DFT results

r2SCAN predicts that FeAuF6 (space group R-3) (biaxial ε_∥ = +0.8%, (10-10) plane) has a lowest zone-centre optic mode frequency (negative when imaginary) of 110.3 cm^-1.
r2SCAN predicts that Mg3Zn3S2Te3Se (space group Cm) (+2% uniaxial strain parallel to [010]) has a lowest zone-centre optic mode frequency (negative when imaginary) of 42.22 cm^-1, a mean high-frequency relative permittivity of 5.609 and a directionally averaged long-wavelength refractive index of 2.368.
SevenNet-0 (machine-learned potential) predicts that InGa2AlAs4 (space group Pmm2) has a lowest zone-centre optic mode frequency (negative when imaginary) of 52.62 cm^-1.
r2SCAN gives Cr3Si (space group Pm-3n) (-3% biaxial strain in the (111) plane, other dimensions held) a lowest zone-centre optic mode frequency (negative when imaginary) of 236.3 cm^-1.
optB88-vdW predicts that SrCuAs (space group P63/mmc) has a lowest zone-centre optic mode frequency (negative when imaginary) of 94.55 cm^-1.
HSE06 gives LiAgB2Se4 (space group I-4) (on the lattice of LiAgB2S4) a lowest zone-centre optic mode frequency (negative when imaginary) of 39.80 cm^-1.
r2SCAN predicts that Ba2SeH2 (space group P-3m1) (under an applied pressure of 4 GPa) has a lowest zone-centre optic mode frequency (negative when imaginary) of 79.11 cm^-1, a mean high-frequency relative permittivity of 4.292, a directionally averaged long-wavelength refractive index of 2.072 and a birefringence Δn (n_e − n_o) of -0.006.
PBEsol predicts that Cs2CoS2F (space group P-3m1) (+2.25% strain along [0001], no Poisson relaxation) has a lowest zone-centre optic mode frequency (negative when imaginary) of 45.68 cm^-1.
PBEsol predicts that Mg2SnSiN4 (space group I-42m) has a lowest zone-centre optic mode frequency (negative when imaginary) of 200.7 cm^-1, a mean high-frequency relative permittivity of 5.438, a directionally averaged long-wavelength refractive index of 2.332 and a birefringence Δn (n_e − n_o) of -0.191.
PBEsol gives famatinite Cu3SbS4 (space group I-42m) (+2.4% biaxial strain in the (100) plane) a lowest zone-centre optic mode frequency (negative when imaginary) of 76.09 cm^-1.
PBEsol gives Ti2Ni3 (space group C2/m) a lowest zone-centre optic mode frequency (negative when imaginary) of 154.9 cm^-1, an electron-phonon coupling constant λ of 0.479 and an electron mean free path (EMFP) at 300 K of 2.485 nm.
vdW-DF3-opt2 predicts that BaSi2 (space group P4332) (+0.5% uniaxial strain along [001]) has a lowest zone-centre optic mode frequency (negative when imaginary) of 55.97 cm^-1.
EAM (force field) gives PdNi2Al (space group P4/mmm) (-0.5% uniaxial strain parallel to [001]) a lowest zone-centre optic mode frequency (negative when imaginary) of 125.3 cm^-1.
r2SCAN gives Y4In3GaSe2 (space group Pm) (+2.4% strain along [010], no Poisson relaxation) a lowest zone-centre optic mode frequency (negative when imaginary) of 58.40 cm^-1.
LDA predicts that cubic Laves phase NbCr2 has a lowest zone-centre optic mode frequency (negative when imaginary) of 197.1 cm^-1.
MACE-MPA-0 (machine-learned potential) gives TiVMoCo (space group F-43m) a lowest zone-centre optic mode frequency (negative when imaginary) of 159.6 cm^-1.
PET-OMat-S (machine-learned potential) gives Ga4Al2N5Sb (space group P3m1) a lowest zone-centre optic mode frequency (negative when imaginary) of -50.32 cm^-1.
PBEsol predicts that chalcopyrite AgGaSe2 (space group I-42d) has a lowest zone-centre optic mode frequency (negative when imaginary) of 26.05 cm^-1, a Tr(κ_L)/3 at 300 K of 1.295 W/m·K, a basal-plane (⊥ c) lattice thermal conductivity at T = 300 K of 1.343 W/m·K, a c-axis κ_lat at 300 K of 1.198 W/m·K and an average lattice thermal conductivity of the isotopically pure crystal at 300 K of 1.300 W/m·K. Experimentally, it has a thermal conductivity of 1 W/(m K) (295 K), a thermal conductivity of 1.1 W/(m K) (single crystal, in the basal plane) and a thermal conductivity of 1 W/(m K) (single crystal, along c).
AM05 gives Li2ScGaSe4 (space group I-4) a lowest zone-centre optic mode frequency (negative when imaginary) of 62.29 cm^-1.
PBEsol predicts that PbNb2O6 (space group C2/m) (-1.5% biaxial strain in the (001) plane) has a lowest zone-centre optic mode frequency (negative when imaginary) of 57.03 cm^-1.
r²SCAN+D3(BJ) predicts that 1T-VSe2 (+2% uniaxial strain parallel to [0001]) has a lowest zone-centre optic mode frequency (negative when imaginary) of 123.3 cm^-1.
PBEsol predicts that Hg4ZnSe2Te3 (space group Imm2) (shear strain of +3% between the [001] and [010] directions) has a lowest zone-centre optic mode frequency (negative when imaginary) of 14.87 cm^-1.
HSE06 gives Ca3YLu2Ir6 (space group Cmmm) a lowest zone-centre optic mode frequency (negative when imaginary) of 67.21 cm^-1.
SevenNet-l3i5 (machine-learned potential) gives Ca2La4Sn2PN (space group I4/mmm) a lowest zone-centre optic mode frequency (negative when imaginary) of -49.21 cm^-1.
r²SCAN+D3(BJ)-ATM gives BaTiO3 (space group R-3) (fixed BaZrO3 cell) a lowest zone-centre optic mode frequency (negative when imaginary) of 70.67 cm^-1, a mean high-frequency relative permittivity of 4.268, a directionally averaged long-wavelength refractive index of 2.066 and a birefringence Δn (n_e − n_o) of -0.245. Measurements on unstrained BaTiO3 (P4mm) find an electronic permittivity of 5.4. Measurements on unstrained BaTiO3 (phase not stated) find a refractive index of 2.4 (single crystal, at 589 nm, described as isotropic). Measurements on unstrained BaTiO3 (tetragonal, P4mm) find a size of the birefringence of 0.055 (single crystal, at 589 nm, 298 K).
MACE-MPA-0 (machine-learned potential) gives TaNb5S6 (space group P-31m) (+3% biaxial (0001) strain at constant perpendicular cell length) a lowest zone-centre optic mode frequency (negative when imaginary) of -96.32 cm^-1.
PBEsol predicts that Sc2SbTe (space group R3m) has a lowest zone-centre optic mode frequency (negative when imaginary) of 108.0 cm^-1, a basal-plane resistivity due to electron-phonon scattering at 300 K of 37.02 micro-ohm cm, a ρ_c (phonon-limited, 300 K) of 100.6 micro-ohm cm, an electron-phonon coupling constant λ of 0.304 and an electron mean free path (EMFP) at 300 K of 4.591 nm.
LDA predicts that β-SrBr2 has a lowest zone-centre optic mode frequency (negative when imaginary) of 117.8 cm^-1.
Stillinger-Weber (force field) predicts that Cd5STe4 (space group R3m) (+0.8% uniaxial strain parallel to [1-100]) has a lowest zone-centre optic mode frequency (negative when imaginary) of 31.75 cm^-1.
BEEF-vdW gives Ni3Au2Bi (space group P-6m2) a lowest zone-centre optic mode frequency (negative when imaginary) of 23.36 cm^-1.
optPBE-vdW predicts that WMoSe4 (space group Cm) has a lowest zone-centre optic mode frequency (negative when imaginary) of 97.82 cm^-1.
GFN1-xTB (tight binding) gives B3NP2 (space group Imm2) a lowest zone-centre optic mode frequency (negative when imaginary) of 265.9 cm^-1.